First-principles data

Compound	Space group	System	Theory	Volume per atom [Å³ per atom]	measured
FeSiAs	No. 216	-	GGA-PBEsol	13.9	-
spinel trizirconium tetranitride	-	-	GGA-PBEsol	13.4	Zr3N4 (I-43d): volume 10.94 Å³/atom (diffraction)
β-lithium gallium oxide	-	-0.5% biaxial strain in the (010) plane	PET-OMat-S (machine-learned potential)	11.1	unstrained LiGaO2 (Pna21): volume 10.75 Å³/atom (diffraction)
CaSeO4	I41/a	-	r²SCAN	12.4	-